- Cu2CaP2 in I4/mmm, keeping the CaPd2P2 lattice: GGA-PBEsol (remark: without LO-TO splitting) highest Γ-point phonon frequency 352 cm^-1
- wurtzite SiC: GGA-PBE m_h* (harmonic average over directions) 0.706 m_0; vs experiment: SiC (phase not stated): hole mass 1 m_e
- Al2GaInP4 in R3m, +0.75% equibiaxial strain in (10-10): GFN1-xTB (tight binding) elastic strain energy 1.035 meV per atom, avg. in-plane stress (+ = tension) 0.967 GPa
- tetragonal Zn3P2, +1.6% equibiaxial strain in (001): GGA-PBE (remark: doubtful: the gap is so narrow that the bands may be inverted) conduction-band effective mass 0.17 m_0
- CeB6 in Pm-3m: GGA-PBEsol (remark: without LO-TO splitting) highest Γ-point phonon frequency 1343 cm^-1; vs experiment: highest zone-centre phonon 1271 cm⁻¹ (single crystal, 300 K, Raman scattering)
- Ni4GeSi in Pmmn, uniaxial strain ∥ [010]: +0.8%: GGA-PBE a-axis lattice constant 3.961 Å, cell parameter along the b axis 5.083 Å, lattice constant c 6.881 Å, D_calc 8.042 g/cm³, average distance from each atom to its closest neighbor 2.362 Å, smallest first-neighbour distance of nickel 2.261 Å
- cubic HfPbO3 in Pm-3m: GGA-PBE conduction-band effective mass 0.28 m_0
- AlInSb2 in P-4m2, strained +4.5% in shear between [001] and [110]: PBEsol+D3(BJ) lowest optical phonon frequency at Γ (imaginary shown as negative) 42.11 cm^-1
- GaAlNP in Pmm2: GGA-PBEsol lowest optical phonon frequency at Γ (imaginary shown as negative) 150.8 cm^-1
- HfMoN in Pm: r²SCAN heat of formation -0.94 eV atom⁻¹
- PbSn2Si5 in Cmm2, keeping the Sn2GeSi5 lattice: GGA-PBEsol calculated energy band gap 0.00 eV
- Hf3Zr in Pmm2, at 0.5 GPa: GGA-PBEsol maximum first-shell Hf–neighbour separation r_max 3.172 Å, (V − V_0)/V_0 -0.446 %
- BaSrTi2O6 in P4mm, +1.2% uniaxial strain along [100]: PBE0 calculated energy band gap 4.00 eV; vs experiment: Ba0.5Sr0.5TiO3 (alloy, Pm-3m): optical gap 3.96 eV (film)
- AlAgO2 in P63/mmc, +3% equibiaxial strain in (0001): GGA-PBEsol static dielectric constant κ 10.5
- NbHfSr2O6 in P4/mmm, uniaxial ε_[001] = +2.25%, ε_⊥ = 0: GGA-PBE calculated energy band gap 0.00 eV
- NbTi2N3 in P-3m1, +1.2% equibiaxial strain in (0001): DFT-LDA density of electronic states g(E) within roughly 0.2 eV on either side of the Fermi level 0.481 states/eV per atom